Simulation summary

Formula & Space group & Case & measured & Functional & Remark & Result \\
\hline
Ga2 Ni1 Zn1 & P-3m1, trigonal & at 2 GPa & - & GGA-PBEsol & - & N(EF) 0.485 states/eV per atom; Fermi velocity averaged over the Fermi surface 8.182 10⁵ m/s \\
Ta₂Si (ditantalum silicide) & I4/mcm, tetragonal & - & - & r²SCAN & - & N(EF) 0.463 states/eV per atom \\
ZrNbC2 & R-3m & - & - & optB88-vdW & - & N(EF) 0.336 states/eV per atom; Fermi velocity averaged over the Fermi surface 6.626 10⁵ m/s \\
Co1 Fe1 Mn2 & P4/mmm, tetragonal & uniaxial [001] strain of -1% & - & GGA-PBEsol & - & N(EF) 0.880 states/eV per atom; Fermi velocity averaged over the Fermi surface 2.431 10⁵ m/s; spin polarization near the Fermi level 74.30 %; largest atomic spin magnetic moment 2.308 μB; energy relative to the unstrained structure 0.604 meV per atom; tension-positive uniaxial stress -1.774 GPa \\
Cu3Au-type Pt₃In & - & biaxial ε∥ = -0.8%, (111) plane & - & GGA-PBE & - & N(EF) 0.845 states/eV per atom; Fermi velocity averaged over the Fermi surface 3.753 10⁵ m/s; energy relative to the unstrained structure 2.292 meV per atom; average in-plane stress (σxx + σyy)/2 (tensile > 0) -2.832 GPa \\
NbGe₂ (niobium digermanide) & Cmcm, orthorhombic & - & - & GGA-PBE & - & N(EF) 0.535 states/eV per atom; total-energy difference E − E_Fddd 128.0 meV per atom \\
1T-tungsten telluride & - & - & - & r²SCAN & - & N(EF) 0.305 states/eV per atom; Fermi velocity averaged over the Fermi surface 3.674 10⁵ m/s \\
Ga₂S₃ (gallium sesquisulfide) & R-3c, rhombohedral & using the In₂S₃ cell parameters & - & r²SCAN & - & N(EF) 0.013 states/eV per atom \\
Mn2AsBr & P3m1 & at 1 GPa & - & r2SCAN+rVV10 & - & N(EF) 0.248 states/eV per atom; Fermi velocity averaged over the Fermi surface 1.773 10⁵ m/s; largest atomic spin magnetic moment 4.010 μB \\
C1 Ge3 & R3m, rhombohedral & - & - & GFN1-xTB (tight binding) & - & N(EF) 0.112 states/eV per atom \\
Hf1 Si2 Ta1 & R-3m, rhombohedral & - & - & GGA-PBE & - & N(EF) 0.598 states/eV per atom; Fermi velocity averaged over the Fermi surface 5.292 10⁵ m/s \\
Ge1 Se4 Ti1 & P2/m, monoclinic & - & - & GGA-PBE & - & N(EF) 0.335 states/eV per atom \\
1T-zirconium(IV) telluride & - & - & - & r2SCAN+rVV10 & - & N(EF) 0.207 states/eV per atom; Fermi velocity averaged over the Fermi surface 3.738 10⁵ m/s \\
Pd3PtGe2Si2 & Pm & - & - & GGA-PBEsol & - & N(EF) 0.234 states/eV per atom \\
Ag5CoSn2 & Pmm2 & at 2.5 GPa & - & GGA-PBEsol & - & N(EF) 0.578 states/eV per atom; spin polarization near the Fermi level -52.81 %; largest atomic spin magnetic moment 1.180 μB \\
Ge1 Si3 Ta1 W1 & P4mm, tetragonal & [100], [001] shear strain component = +2.25% & - & GGA-PBE & - & N(EF) 0.222 states/eV per atom \\
NaCl-type molybdenum mononitride & - & using the TiN cell parameters & - & GGA-PBE & - & N(EF) 0.802 states/eV per atom; Fermi velocity averaged over the Fermi surface 6.371 10⁵ m/s \\
Pb2 Y1 & P6/mmm, hexagonal & - & - & BLYP & doubtful & N(EF) 0.616 states/eV per atom \\
Ga1 Ge2 Sb1 Te5 & P3m1, trigonal & - & - & LDA & doubtful & N(EF) 0.350 states/eV per atom \\
Hf1 N1 Ti1 & Pmn2₁, orthorhombic & - & - & r²SCAN & - & N(EF) 0.436 states/eV per atom \\
Au1 Mn1 Sb1 & P4/nmm, tetragonal & - & Au1 Mn1 Sb1 (F-43m): ordered moment = 4.2 μB (for Mn) & GGA-PBEsol & not the ground state & N(EF) 0.570 states/eV per atom; spin polarization near the Fermi level -7.56 %; largest atomic spin magnetic moment 3.020 μB \\
CuO & Fm-3m & at 4 GPa & - & GGA-PBE & - & N(EF) 0.739 states/eV per atom; Fermi velocity averaged over the Fermi surface 4.621 10⁵ m/s \\
C2 Nb1 Y1 & R-3m, rhombohedral & - & - & GGA-PBE & - & N(EF) 0.173 states/eV per atom; Fermi velocity averaged over the Fermi surface 5.041 10⁵ m/s \\
ordered Zr₀.₅Ti₀.₅Si & Pmc2₁, orthorhombic & - & - & GGA-PBEsol & doubtful & N(EF) 0.281 states/eV per atom \\